AsLaMnTe in I4̄m2 by r2SCAN+rVV10 -> K_0 59 GPa
LaMoN3 in C2/c by r²SCAN -> K_0 91 GPa
HfO₄W in Pmc2₁ by r2SCAN+U -> K_0 200 GPa
K₂O₇Ru₂Sr in I4/mmm by r²SCAN -> K_0 103 GPa
MoPdRh₆ in P6̄m2 by r²SCAN -> K_0 275 GPa
RbAgPdSe2 in P21/m by r2SCAN+rVV10 -> K_0 48 GPa
B₆O₁₃Zn₄ in I4̄3m by r²SCAN -> K_0 200 GPa [experiment: bulk modulus 196 GPa (from ultrasonic elastic constants)]
N₄Ti₄V in I4/m, NM calculation by r²SCAN -> K_0 254 GPa
ThFe10Ge2 in Immm by r²SCAN -> K_0 139 GPa
GeRhY in Pnma by r2SCAN+rVV10 -> K_0 131 GPa
Ba₆Hf₄O₁₈ReTc in P2/m by r²SCAN -> K_0 176 GPa
Ni2FeSbO6 in R3 by r2SCAN+U -> K_0 189 GPa